Calculations on Hf3Ti6CN2 (space group C2/m, #12) with HSE06 yield a formation energy of -0.90 eV/atom.

Calculations on Cs2FCl (space group R-3m) with PBEsol+D3 yield a formation energy of -2.40 eV/atom.

Calculations on the Zn-Au-Cu compound Zn5AuCu2 (space group I4/mmm, #139) with rev-vdW-DF2 (remark: doubtful: it includes the strain energy of another functional's geometry) yield a formation energy of -0.08 eV/atom.

With PBEsol, we obtain for Ag2SnGeTe4 (space group Fmm2, #42) a formation energy of -0.03 eV/atom.

With PET-OMat-S (machine-learned potential), we obtain for ordered GaP0.25As0.75 (space group P3m1, #156) a formation energy of -0.34 eV/atom.

With r2SCAN, we obtain for the Hg-Au-Cu compound Hg5AuCu2 (space group I4/mmm, #139) a formation energy of 0.23 eV/atom.

Calculations on Cs2SrSn2Se2S2 (space group C2/m, #12) with HSE06 yield a formation energy of -1.18 eV/atom.

Experiment gives AgTlTe (Pnma) a formation enthalpy of -62.8 kJ/mol (298 K, EMF). Calculations on silver thallium telluride (AgTlTe) (space group Pnma, #62) with r²SCAN+SOC (remark: doubtful: it includes the strain energy of another functional's geometry) yield a formation energy of -0.22 eV/atom.

Calculations on ZnSiN2 (space group R-3m, #166) with PBEsol (remark: doubtful) yield a formation energy of -0.52 eV/atom.

With LDA, we obtain for indium niobium vanadium oxide (In2NbVO8) (space group P2, #3) a formation energy of -2.45 eV/atom.

Calculations on strontium rhodium aluminum silicide (SrRhAl4Si2) (space group P4/mmm, #123) with HSE06 (remark: doubtful: it includes the strain energy of another functional's geometry) yield a formation energy of -0.62 eV/atom.

With r2SCAN, we obtain for lead cadmium tin telluride (PbCdSn2Te4) (space group Pmmm, #47) a formation energy of -0.36 eV/atom.

Calculations on cesium oxide (CsO3) (space group P21, #4) with optB86b-vdW (remark: doubtful: it includes the strain energy of another functional's geometry) yield a formation energy of -0.78 eV/atom.

Calculations on MgCd4Se3Te2 (space group R3m, #160) with HSE06 yield a formation energy of -0.80 eV/atom.

With PBEsol, we obtain for the La-Y-In-Ga compound LaYInGa (space group P4mm, #99) a formation energy of -0.57 eV/atom.

With r²SCAN+rVV10, we obtain for the Ir-Ga-Al compound IrGaAl2 (space group Cmcm, #63) a formation energy of -0.53 eV/atom.